CaTlSCl, two-dimensional (2D) nanosheet, 2L, θ = 180°, Tl atop S / r2SCAN+rVV10 / lattice constant a: 4.036 Å / mean distance to the nearest neighbour: 2.805 Å / height between the outermost atoms: 12.83 Å / spacing of the two layers' centres: 8.025 Å
Sc3Zr [P21/m] / PET-OMAD-S (machine-learned potential) / formation energy: 0.0 eV/atom
Cu3Ni3Li2 [R-3m], superlattice with 1/1 periodicity / MACE-MPA-0 (machine-learned potential) / volume: 11 Å³/atom
W8CoNi [P4/n], superlattice with 2/2 periodicity / PET-OMat-S (machine-learned potential) / formation energy: 0.2 eV/atom
Ti3Ge [Cmcm] / PET-OMat-S (machine-learned potential) / formation energy: -0.4 eV/atom
BaCaSi4 [P6/mmm], 2 + 2 superlattice / PBEsol / volume: 22 Å³/atom
Sc3BiSbTe [P2/m], superlattice with 1/1 periodicity / PET-OMAD-S (machine-learned potential) / formation energy: -1.0 eV/atom
Sc4Mn4Si3Ge [Pm] / PET-OMat-S (machine-learned potential) / volume: 16 Å³/atom
MnRu2Sb [P4/mmm] / AM05 / theoretical band gap: 0.0 eV
Cu3Ag3Sn2 [Pmm2], 1 + 1 superlattice / LDA / theoretical band gap: 0.0 eV
AgCu2 [Cmcm] / MACE-MPA-0 (machine-learned potential) / formation energy: 0.1 eV/atom
Heusler MnCo2Ge / PBEsol / lattice constant a: 5.653 Å / density: 9.025 g/cm³ / mean distance to the nearest neighbour: 2.448 Å / mean distance from Ge to its 8 nearest neighbours: 2.448 Å [experiment: a = 5.749 Å]